{"formula": "Hf2PbSiO8", "sg": "Cmm2, orthorhombic", "xc": "r2SCAN meta-GGA", "volume [Å3/atom]": 11.6}
{"formula": "Ba2YTaO6", "sg": "C2/m, monoclinic", "xc": "HSE06 hybrid DFT", "volume [Å3/atom]": 15.0}
{"formula": "TaNbPdNi", "sg": "P4mm", "xc": "rSCAN", "volume [Å3/atom]": 15.4}
{"formula": "RbCuSe", "sg": "P63/mmc", "xc": "DFT (PBEsol)", "volume [Å3/atom]": 25.4}
{"formula": "La4In3Ga", "sg": "R-3m, rhombohedral", "xc": "r2SCAN meta-GGA", "volume [Å3/atom]": 29.9}
{"formula": "Mg2SiO4", "sg": "Fddd", "observed": "Mg2SiO4 (Pnma): volume = 10.34 Å³/atom (diffraction)", "xc": "r2SCAN meta-GGA", "volume [Å3/atom]": 10.4}
{"formula": "Al3BN2P2", "sg": "P-4m2, tetragonal", "case": "+0.8% (001) biaxial strain", "xc": "DFT (PBEsol)", "volume [Å3/atom]": 12.9}
{"formula": "Mg4CuGa", "sg": "I422, tetragonal", "case": "+3% (100) biaxial strain", "xc": "r2SCAN meta-GGA", "volume [Å3/atom]": 19.3}
{"formula": "Na2Ag2Al", "sg": "Immm, orthorhombic", "xc": "r2SCAN meta-GGA", "volume [Å3/atom]": 23.0}
{"formula": "MgCd3SeTe3", "sg": "P3m1, trigonal", "xc": "rMS-RPBEl", "volume [Å3/atom]": 34.1}
{"formula": "Ni5In", "sg": "C2/m, monoclinic", "xc": "PET-OMat-S (machine-learned potential)", "volume [Å3/atom]": 12.2}
{"formula": "ScZrRu2", "sg": "I4/mmm, tetragonal", "xc": "HSE06 hybrid DFT", "volume [Å3/atom]": 16.6}